Simulation summary

1. MgPtAgIn in F-43m, on the lattice of MgPtCuIn: r²SCAN (remark: without LO-TO splitting) highest-frequency Γ mode without LO–TO splitting 269 cm⁻¹
2. Ru2Rh4In5Ga in I4mm, +3% uniaxial strain parallel to [110]: PET-MAD-S 1.6 (machine-learned potential) (remark: without LO-TO splitting) highest-frequency Γ mode without LO–TO splitting 227 cm⁻¹
3. CsIn5Bi2 in P3m1, on the lattice of CsNa5Bi2: r²SCAN (remark: without LO-TO splitting) highest-frequency Γ mode without LO–TO splitting 139 cm⁻¹
4. IrAgCuGa in F-43m: GGA-PBEsol (remark: without LO-TO splitting) highest-frequency Γ mode without LO–TO splitting 196 cm⁻¹
5. TaCo4Al5 in P4/mmm: GGA-PBEsol (remark: without LO-TO splitting) highest-frequency Γ mode without LO–TO splitting 412 cm⁻¹
6. KIrS2 in R3m, +1.5% uniaxial strain parallel to [0001]: PBEsol+SOC (remark: without LO-TO splitting) highest-frequency Γ mode without LO–TO splitting 340 cm⁻¹
7. Ti4Mo in I4/m: GGA-PBEsol (remark: without LO-TO splitting) highest-frequency Γ mode without LO–TO splitting 264 cm⁻¹
8. BaSrPdAg in Amm2: GGA-PBEsol (remark: without LO-TO splitting) highest-frequency Γ mode without LO–TO splitting 126 cm⁻¹
9. BaCa3Zn4Ge4 in C2/m, -0.8% uniaxial strain parallel to [001]: GGA-PBEsol (remark: without LO-TO splitting) highest-frequency Γ mode without LO–TO splitting 240 cm⁻¹
10. SrAsH in P21/m, -0.8% biaxial strain in the (010) plane: r²SCAN (remark: without LO-TO splitting) highest-frequency Γ mode without LO–TO splitting 1995 cm⁻¹
11. Ti2InC MAX phase, under uniaxial strain of -2.25% in the [0001] direction, other dimensions fixed: HSE (remark: without LO-TO splitting) highest-frequency Γ mode without LO–TO splitting 660 cm⁻¹
12. γ-Si3N4, +3.6% shear, axes [001] and [110]: GGA-PBEsol (remark: without LO-TO splitting) highest-frequency Γ mode without LO–TO splitting 958 cm⁻¹ [measured: unstrained Si3N4 (P63/m): highest zone-centre phonon = 1047 cm⁻¹ (Raman)]